{"compound": "eulytite (bismuth orthosilicate)", "system": "Be atom occupying a Si lattice site (Be_Si), site fraction 1/6", "method": "r²SCAN", "a-axis lattice constant [Å]": 10.23, "mean distance between the dopant and its 4 nearest neighbours [Å]": 1.648, "atomic volume change ΔΩ/Ω0 [%]": -2.266}
{"compound": "LuSeO₃Cl", "space_group": "Pnma, no. 62", "method": "HSE06", "a-axis lattice constant [Å]": 7.362, "unit-cell parameter b [Å]": 6.846, "unit-cell parameter c [Å]": 8.639, "mass density [g/cm3]": 5.146, "average nearest-neighbor distance [Å]": 1.933, "minimum interatomic distance [Å]": 1.663, "experiment": "a = 7.146, b = 6.818, c = 8.64 Å (on the paper's own axes)"}
{"compound": "monoclinic lanthanum tantalate", "system": "Pb atom occupying a Ta lattice site (Pb_Ta), 12.5% Pb substitution", "method": "HSE06", "a-axis lattice constant [Å]": 7.712, "unit-cell parameter b [Å]": 5.598, "unit-cell parameter c [Å]": 7.826, "mean distance between the dopant and its 6 nearest neighbours [Å]": 2.152, "atomic volume change ΔΩ/Ω0 [%]": 1.354}
{"compound": "Pd3B", "space_group": "P6322", "method": "r²SCAN", "a-axis lattice constant [Å]": 5.041, "unit-cell parameter c [Å]": 4.844, "mass density [g/cm3]": 10.28, "average nearest-neighbor distance [Å]": 2.094, "mean nearest-neighbour (NN) distance of boron for a coordination number of 6 [Å]": 2.094, "experiment": "Pd3B (Pnma): density 10.925 g/cm³ (X-ray)"}